With PBEsol, we obtain for Mo2GaB (space group No. 194) a volume per atom of 13.3 Å³/atom.
Calculations on CsO2 (space group No. 71) with HSE06+D3 yield a volume per atom of 23.1 Å³/atom. Experimentally, CsO2 (I4/mmm) has a volume of 24.55 Å³/atom (diffraction).
Calculations on ScNb13N (space group No. 123) with r²SCAN yield a volume per atom of 17.4 Å³/atom.
Calculations on ReB3 (space group No. 194) with r²SCAN yield a volume per atom of 8.9 Å³/atom.
Calculations on HfTaNi (space group No. 127) with r²SCAN yield a volume per atom of 16.4 Å³/atom.
Calculations on wurtzite CuCl with r²SCAN yield a volume per atom of 19.2 Å³/atom. When CuCl (P63mc) is measured, the volume is 21.25 Å³/atom (diffraction).
With r²SCAN, we obtain for MgZrH4 (space group No. 160) a volume per atom of 8.9 Å³/atom.
Calculations on Ir4Ga3Al (space group No. 123) with r²SCAN yield a volume per atom of 13.7 Å³/atom.